21R-SiC, sheared by +4.5% between the [0001] and [11̄00] axes | GFN1-xTB (tight binding) | mh* (harmonic average over directions): 0.901 mₑ; vs experiment: unstrained SiC (α, hexagonal, P63mc): hole mass 1 m_e
TiInO₃ (Pm3̄m) | PBEsol | density of states within about 0.2 eV of the Fermi energy: 0.257 states/eV per atom
Pd₂CoSi₆ (I4/mmm) | PET-OMat-S (machine-learned potential) (remark: without LO-TO splitting) | maximum zone-center phonon frequency (no LO-TO splitting): 364 1/cm
Ni₄Co₃Fe₃ (P4mm), uniaxial [001] strain of -1% | SevenNet-0 (machine-learned potential) | cell volume per atom: 10.9 Å^3/atom
TiHfN₂ (P4/mmm) | LDA | E_form: -2.11 eV per atom
ZnMg₂O₃ (I4/mmm) | PW91 | computed bandgap energy: 2.48 eV
hexagonal-diamond Ge, under biaxial strain of +2.4% in the (0001) plane | rev-vdW-DF2 | total energy per atom referenced to zero strain: 12.56 meV/atom | mean in-plane stress (negative in compression): 3.356 GPa
Sn₂Cu₂Th (P4/nmm), under biaxial strain of -2% in the (001) plane | r²SCAN | strain perpendicular to the (001) plane: 2.232 %
Al₂Co₄NbTi (P4̄m2), under biaxial strain of -0.5% in the (001) plane | PBE | total energy per atom referenced to zero strain: 0.625 meV/atom | mean in-plane stress (negative in compression): -1.376 GPa
CrAgSe₂ (R3m), lattice parameters set to AgCrS₂ values | PBEsol | mean NN distance: 2.388 Å | mean distance between the Se site and its first-shell neighbors: 2.458 Å
HgGa2S4 (I-4), on the lattice of HgGa2Se4 | PBE (remark: doubtful) | average ε∞: 6.712 | long-wavelength refractive index n∞ averaged over polarisation directions: 2.591
AlTlMg₂ (F4̄3m) | PBEsol | computed bandgap energy: 0.00 eV
W₆TaN₇ (R3̄) | PBEsol | E_form: -0.19 eV per atom
AlBAsSb (Pmm2) | r²SCAN | cell volume per atom: 20.8 Å^3/atom
Ba2Cu2CrO5 (Immm) | PBE+U | lattice constant a: 3.775 Å | lattice constant b: 4.038 Å | unit cell dimension c: 19.04 Å
Pt₂HfSe₆ (P3̄m1) | PBE+D3(BJ) | cell volume per atom: 21.5 Å^3/atom
Au₂LiH₆ (P321) | PET-OMat-S (machine-learned potential) | B0: 49 GPa
ZnCdSe₂ (P3m1) | PBEsol | lowest zone-centre optic mode frequency (negative when imaginary): 40.26 1/cm
MoWS₂Se₂ (P3m1) | vdW-DF2 | computed bandgap energy: 0.67 eV; vs experiment: MoWS2Se2 (alloy, P63/mmc): optical gap 1.74 eV (nanostructure, UV-Vis absorbance)
fcc Ir (Fm-3m), at 15 GPa | GFN1-xTB (tight binding) | cell volume per atom: 14.4 Å^3/atom; vs experiment: Ir (Fm-3m) at ambient pressure: volume 14.15 Å³/atom (diffraction)
AlGa₂In₃P₆ (C222) | PBEsol | B0: 75 GPa
Sb2Te3 (R-3m), +0.5% biaxial strain in the (0001) plane | LDA | computed bandgap energy: 0.00 eV; vs experiment: unstrained Sb2Te3 (R-3m): band gap 0.3 eV (300 K)
HfZrBa₂O₆ (Fm3̄m) | r²SCAN | cell volume per atom: 14.7 Å^3/atom
Bi₂Sb₂Se₃Te₃ (Cm), under biaxial strain of -1.5% in the (001) plane | PBE+D3(BJ) | longest Bi bond length in the first coordination shell: 3.185 Å | strain perpendicular to the (001) plane: 1.442 %